Simulation summary

r2SCAN+U run on MoO3 (Pna21) finished: ΔE_f = -1.89 eV/atom [expt.: MoO3 (Pnma): formation enthalpy -745.3 kJ/mol, or -1.931 eV/atom (298 K, Kubaschewski thermochemical tables)]
r2SCAN meta-GGA run on 8H-SiC (P63mc) finished: ΔE_f = -0.30 eV/atom [expt.: SiC (cubic, beta, F-43m): formation enthalpy -65.3 kJ/mol (298.15 K)]
r2SCAN meta-GGA run on Mg3Ni5Pt (P6322) (remark: the magnetic order is undecided) finished: largest site-resolved magnetic moment = 0.51 μ_B, saturation magnetisation μ_0M_s = 0.14 T, unsigned degree of spin polarisation at E_F = 42 %, energy of the lowest non-ferromagnetic order relative to the ferromagnetic state = 3 meV per magnetic atom
r2SCAN+D4 run on TaMoSbTe3 (Pmn21) finished: atomic volume = 25.6 Å3/atom
r2SCAN+rVV10 run on Cu2MgTiTe4 (P-42m) finished: net magnetic moment μ = 0.00 μ_B/atom
r2SCAN meta-GGA run on Y4Rh2N (Fd-3m) finished: net magnetic moment μ = 0.00 μ_B/atom
r2SCAN+rVV10 run on CsTi24B24O8N8 (P-6m2) finished: net magnetic moment μ = 0.00 μ_B/atom
r2SCAN+U+rVV10 run on PdV2O6 (C2/c) finished: net magnetic moment μ = 0.00 μ_B/atom
RPBE run on monoclinic CoGe, (31-1) surface plane, slab: large finished: DFT-RPBE adsorption energy E_ads of H = -0.21 eV, DFT-RPBE adsorption energy E_ads of S = -0.95 eV, RPBE adsorption energy difference E_ads(H) − E_ads(S) = 0.75 eV
r2SCAN meta-GGA run on Sc8InSe3S9 (P-3m1) finished: Wulff area ratio A_{hkl}/A_total for the dominant form = 81 %, flatness of the minimum-surface-energy crystal shape = 10.52, elongation of the equilibrium crystal habit = 1
r2SCAN meta-GGA run on Pt2In3 (P-3m1) finished: bulk modulus K = 124 GPa
r2SCAN+rVV10 run on RbKNa2Bi2Si2O7(CO3)2 (P1) finished: ΔE_f = -2.09 eV/atom
r2SCAN meta-GGA run on Ca2AcPI4 (P3m1) finished: atomic volume = 39.9 Å3/atom
r2SCAN meta-GGA run on Nb2Mo3O14 (Pm) finished: calculated band gap = 2.03 eV
r2SCAN meta-GGA run on Ca4As2Se (I-42d) finished: net magnetic moment μ = 0.00 μ_B/atom
r2SCAN+rVV10 run on CsAgZrTe2S (Pnma) finished: bulk modulus K = 31 GPa
an optimally tuned hybrid with spin-orbit coupling run on MgGa3SnP5 (P1) finished: calculated band gap = 2.35 eV
r2SCAN meta-GGA run on V4Mn3Cu (Pmma) finished: atomic volume = 12.9 Å3/atom
r2SCAN meta-GGA run on TiWC (P4/nmm) finished: net magnetic moment μ = 0.00 μ_B/atom
r2SCAN+rVV10 run on SnNbS2 (P21/c) finished: net magnetic moment μ = 0.00 μ_B/atom
r2SCAN+rVV10 run on Cs2Cu2SnSe2S2 (C2/c) finished: theoretical density = 4.53 g/cm3, ΔE vs. competing phases = 27 meV atom⁻¹, atomization energy per atom = 3.57 eV/atom
r2SCAN meta-GGA run on SrMg2As2 (Pnma) finished: ΔE_f = -1.06 eV/atom
r2SCAN meta-GGA run on Ru2NbSn (I4/mmm), (213) surface plane finished: specific surface energy = 1.82 J/m²
r2SCAN meta-GGA run on Hf8Zr8C12F9 (P-3m1) finished: theoretical density = 8.56 g/cm3, ΔE vs. competing phases = 61 meV atom⁻¹, atomization energy per atom = 7.18 eV/atom, density of states at the Fermi level = 0.12 per eV per atom
HSE06 hybrid DFT run on KNa5(C2O4)3 (P-1) finished: calculated direct band gap = 5.11 eV
a search for hops corrected in HSE06 (with a learned potential, which alone relaxed some or all structures) run on cubic Dy2Ge2O7, ion: Cu, by: interstitial, directions: 1 finished: copper interstitial migration energy along the most favorable pathway (HSE06) = 2.04 eV
r2SCAN meta-GGA run on YHf2N2 (R-3m) finished: theoretical density = 10.41 g/cm3, ΔE vs. competing phases = 24 meV atom⁻¹, atomization energy per atom = 6.87 eV/atom, density of states at the Fermi level = 0.37 per eV per atom
DD-r2SCANH run on LiAlO2 (Fd-3m) finished: DD-r2SCANH minimum direct gap minus fundamental gap = 0.03 eV
r2SCAN+rVV10 run on AgAl5S8 (F-43m) finished: net magnetic moment μ = 0.00 μ_B/atom
r2SCAN+U run on Ni2Np7O16 (I41/amd) finished: largest site-resolved magnetic moment = 2.70 μ_B, saturation magnetisation μ_0M_s = 0.76 T, energy of the lowest non-ferromagnetic order relative to the ferromagnetic state = 4 meV per magnetic atom
r2SCAN meta-GGA run on Ni4Pt4Cu3In4Sn4 (Amm2) finished: net magnetic moment μ = 0.00 μ_B/atom
r2SCAN meta-GGA run on CuZn2CoS4 (I-42m) finished: bulk modulus K = 79 GPa